Compound, Space group, System, Method, Atomic volume [Å³ per atom], experiment
tetragonal AlSc₃N₄, I4/mmm, +0.5% biaxial strain in the (001) plane, MACE-MPA-0 (machine-learned potential), 10.9, -
trigonal YOF, -, -, r²SCAN, 13.1, volume 13.10 Å³/atom (diffraction)
tetragonal ZnCd₂Se₃, I4̄m2, -, PBEsol, 26.2, -
cubic Be₈SeS₇, F4̄3m, -, PBEsol, 14.5, -